First-principles data

GGA-PBE gives neutral interstitial B (Bᵢ) in Ru₃IrO₈ [#12] (supercell size: 24 atoms, reference: pure elements) an E_form of -0.87 eV.

SevenNet-l3i5 (machine-learned potential) predicts that a neutral Au vacancy in K5AuPAs [P63mc] (32-atom cell, from the pure elements) has an E_form of 2.06 eV.

DFT-LDA gives a sheet of Ir3RhAs4I4 (remark: doubtful: it includes the strain energy of another functional's geometry) a mixing energy relative to isostructural RhAsI and IrAsI sheets of -6.726 meV per atom.

GGA-PBE predicts that a slab cut parallel to the (001) plane of CaSi (roughly 8 Å in thickness, outermost Ca sites occupied by Ba) has a mean NN distance of 2.751 angstrom, a thickness between the outermost atoms of 7.078 angstrom and a nearest-neighbor distance between a substituted site and the rest of the film of 3.227 angstrom.

PBE+D3(BJ) gives Sb₂SSeTe [#160] a theoretical largest Eg near the Fermi energy of 0.482 eV and a theoretical occupied-unoccupied gap of 0.482 eV.

PBE+D3(BJ) gives GaAlO₃(112̄0) [#161] (7.3 Å slab) (remark: doubtful: it includes the strain energy of another functional's geometry) an E_surf of 1.97 J/m^2.

GGA-PBE predicts that an I-on-S substitution (IS) (next to 1 Pt and 2 Zr) in a sheet of ZrPtS₂Se₂ (8.33% I doping) has a net spin magnetization integrated over the cell of 1 Bohr magnetons and a largest local magnetic moment (spin contribution) of 0.218 Bohr magnetons.

In experiments on LiMgN (alloy, Fm-3m), the band gap is 3.2 eV (photoacoustic spectroscopy). HSE06@PBE gives orthorhombic LiMgN a theoretical direct gap Eg,dir of 3.513 eV.